DFT results

Crystal & Space group & Theory & Atomic volume [Å3/atom] & lab value \\
\hline
Hf2Au3 & P4/nmm & MACE-MPA-0 (machine-learned potential) & 19 & - \\
Zr2CoNi3Ge3 & Amm2 & DFT-r2SCAN & 14 & - \\
PdNiCuIn2 & P3m1 & MACE-MPA-0 (machine-learned potential) & 18 & - \\
DyCuAl & P-62m & PET-OMat-S (machine-learned potential) & 19 & - \\
Co4PdNi2 & Cm & EAM (force field) & 12 & - \\
Mo3CrC4 & Imm2 & MACE-MPA-0 (machine-learned potential) & 10 & - \\
Ni6Zn2N & Fm-3m & DFT-r2SCAN & 11 & - \\
HfPo & P63/mmc & DFT-PBEsol & 25 & volume 23.95 Å³/atom (diffraction) \\